{"compound": "ScZn2In", "space_group": "#123", "method": "OFR2", "DOS within ~0.2 eV of EF [states/eV per atom]": 0.590, "average band velocity magnitude at EF [10⁵ m/s]": 5.904}
{"compound": "SrMg2Zn2Ga2", "space_group": "#166", "method": "AM05", "DOS within ~0.2 eV of EF [states/eV per atom]": 0.261}
{"compound": "ReFePd", "space_group": "#156", "method": "WC", "remark": "not the ground state; doubtful", "DOS within ~0.2 eV of EF [states/eV per atom]": 0.989, "average band velocity magnitude at EF [10⁵ m/s]": 3.754}
{"compound": "BaLa2Cu", "space_group": "#99", "method": "HSE06", "DOS within ~0.2 eV of EF [states/eV per atom]": 1.224, "average band velocity magnitude at EF [10⁵ m/s]": 2.676, "shear modulus (VRH average) [GPa]": 11.64, "E_VRH [GPa]": 29.70, "elastic stiffness constant C11 [GPa]": 43.28, "elastic stiffness constant C12 [GPa]": 9.91}
{"compound": "Ca2Fe2OS2F2", "space_group": "#139", "method": "optB88-vdW", "DOS within ~0.2 eV of EF [states/eV per atom]": 0.538, "spin polarization near the Fermi level [%]": -30.05, "largest on-site spin moment [Bohr magnetons]": 3.186}
{"compound": "LaAgSi", "space_group": "#109", "system": "under biaxial strain of -2.4% in the (001) plane", "method": "HSE06", "DOS within ~0.2 eV of EF [states/eV per atom]": 0.529, "energy relative to the unstrained structure [meV atom⁻¹]": 13.92, "mean in-plane stress σ∥ (positive = tensile) [GPa]": -4.062}
{"compound": "ScAg5Si", "space_group": "#123", "system": "lattice parameters set to ScPt5Si values", "method": "PBEsol", "DOS within ~0.2 eV of EF [states/eV per atom]": 0.553}
{"compound": "Mo3Co3Al2", "space_group": "#155", "method": "LDA", "DOS within ~0.2 eV of EF [states/eV per atom]": 0.891}
{"compound": "W3RuN4", "space_group": "#164", "method": "HSE06", "DOS within ~0.2 eV of EF [states/eV per atom]": 0.367}
{"compound": "TiAgZn", "space_group": "#187", "system": "lattice parameters set to HfAgZn values", "method": "HSE06", "DOS within ~0.2 eV of EF [states/eV per atom]": 0.647, "average band velocity magnitude at EF [10⁵ m/s]": 3.840}
{"compound": "ZrTa2Nb2", "space_group": "C2/m", "method": "HSE06", "DOS within ~0.2 eV of EF [states/eV per atom]": 1.089}
{"compound": "Ti2AlC", "space_group": "#166", "system": "under biaxial strain of -1.5% in the (11-20) plane", "method": "r2SCAN+rVV10", "DOS within ~0.2 eV of EF [states/eV per atom]": 0.320, "average band velocity magnitude at EF [10⁵ m/s]": 4.382, "energy relative to the unstrained structure [meV atom⁻¹]": 6.894, "mean in-plane stress σ∥ (positive = tensile) [GPa]": -5.412}
{"compound": "1T-NbTe2", "space_group": "#164", "system": "pressurized to 1 GPa", "method": "rVV10", "DOS within ~0.2 eV of EF [states/eV per atom]": 0.713, "average band velocity magnitude at EF [10⁵ m/s]": 4.146}
{"compound": "FeB", "space_group": "P-6m2", "system": "+2.25% biaxial strain in the (11-20) plane", "method": "HSE06", "DOS within ~0.2 eV of EF [states/eV per atom]": 0.279, "average band velocity magnitude at EF [10⁵ m/s]": 5.563, "energy relative to the unstrained structure [meV atom⁻¹]": 16.90, "mean in-plane stress σ∥ (positive = tensile) [GPa]": 14.99}
{"compound": "MnRh2Ga", "space_group": "#225", "method": "HSE12", "DOS within ~0.2 eV of EF [states/eV per atom]": 0.195, "spin polarization near the Fermi level [%]": -22.80, "largest on-site spin moment [Bohr magnetons]": 4.299}
{"compound": "BaRu", "space_group": "#194", "method": "WC", "DOS within ~0.2 eV of EF [states/eV per atom]": 1.609, "average band velocity magnitude at EF [10⁵ m/s]": 3.159}
{"compound": "Sc2RuCo", "space_group": "#123", "method": "LDA", "DOS within ~0.2 eV of EF [states/eV per atom]": 0.486, "average band velocity magnitude at EF [10⁵ m/s]": 4.964}
{"compound": "NbAuAl", "space_group": "#187", "system": "lattice parameters set to HfAuAl values", "method": "HSE06", "DOS within ~0.2 eV of EF [states/eV per atom]": 0.373, "average band velocity magnitude at EF [10⁵ m/s]": 3.662}
{"compound": "LuZrTi2P2", "space_group": "#107", "method": "r2SCAN", "DOS within ~0.2 eV of EF [states/eV per atom]": 0.669, "shear modulus (VRH average) [GPa]": 86.83, "E_VRH [GPa]": 214.7, "elastic stiffness constant C11 [GPa]": 215.4, "elastic stiffness constant C12 [GPa]": 114.2, "elastic stiffness constant C13 [GPa]": 74.34}
{"compound": "Zr4RhGe", "space_group": "#97", "method": "OFR2", "DOS within ~0.2 eV of EF [states/eV per atom]": 0.989}
{"compound": "Ir2PdLi3", "space_group": "#65", "system": "lattice parameters set to Ir2PdZn3 values", "method": "PBEsol", "DOS within ~0.2 eV of EF [states/eV per atom]": 0.892}
{"compound": "HfNbSi2C4", "space_group": "#156", "system": "under biaxial strain of -0.75% in the (0001) plane", "method": "MS2", "DOS within ~0.2 eV of EF [states/eV per atom]": 0.376}
{"compound": "TaCo2Al", "space_group": "#225", "system": "under biaxial strain of -2.25% in the (001) plane", "method": "M06-SX", "DOS within ~0.2 eV of EF [states/eV per atom]": 0.119, "spin polarization near the Fermi level [%]": 84.73, "largest on-site spin moment [Bohr magnetons]": 1.388, "expt.": "unstrained TaCo2Al (Fm-3m): ordered moment = 0.75 μB (for Co)"}
{"compound": "Sc2HfPd", "space_group": "P4/mmm", "system": "on the lattice of Sc2HfCu", "method": "vdW-DF3-opt2", "DOS within ~0.2 eV of EF [states/eV per atom]": 1.195, "average band velocity magnitude at EF [10⁵ m/s]": 2.766}
{"compound": "LaRuAsO", "space_group": "#129", "method": "LDA", "DOS within ~0.2 eV of EF [states/eV per atom]": 0.267}
{"compound": "CaAuB", "space_group": "#187", "system": "lattice parameters set to CaIrB values", "method": "LDA (VWN)", "DOS within ~0.2 eV of EF [states/eV per atom]": 0.591}
{"compound": "CaPtGaAl2", "space_group": "#107", "method": "PBEsol", "DOS within ~0.2 eV of EF [states/eV per atom]": 0.403, "shear modulus (VRH average) [GPa]": 36.79, "E_VRH [GPa]": 96.64, "elastic stiffness constant C11 [GPa]": 124.0, "elastic stiffness constant C12 [GPa]": 48.94, "elastic stiffness constant C13 [GPa]": 74.29}
{"compound": "WRu3Al2", "space_group": "#123", "method": "PBEsol", "DOS within ~0.2 eV of EF [states/eV per atom]": 0.565, "shear modulus (VRH average) [GPa]": 115.1, "E_VRH [GPa]": 298.8, "elastic stiffness constant C11 [GPa]": 357.9, "elastic stiffness constant C12 [GPa]": 171.0, "elastic stiffness constant C13 [GPa]": 199.1}
{"compound": "rock-salt ZrC", "system": "under biaxial strain of +1.5% in the (110) plane", "method": "r2SCAN", "DOS within ~0.2 eV of EF [states/eV per atom]": 0.133, "energy relative to the unstrained structure [meV atom⁻¹]": 9.241, "mean in-plane stress σ∥ (positive = tensile) [GPa]": 7.341}
{"compound": "GaAlNAs", "space_group": "#156", "system": "pressurized to 9 GPa", "method": "HSE06", "DOS within ~0.2 eV of EF [states/eV per atom]": 0.089}
{"compound": "BaHfRuAs2", "space_group": "I-4m2", "method": "r2SCAN", "DOS within ~0.2 eV of EF [states/eV per atom]": 0.502, "orientationally averaged unscreened plasma frequency [eV]": 3.427, "intraband plasma frequency ωp (E ∥ ab) [eV]": 4.035, "ħω_p,c [eV]": 1.637, "direction-averaged ρλ [10⁻¹⁶ Ω m²]": 20.46, "in-plane ρλ product [10⁻¹⁶ Ω m²]": 14.84}
{"compound": "TaWN2", "space_group": "Cmc21", "method": "LDA", "DOS within ~0.2 eV of EF [states/eV per atom]": 0.407}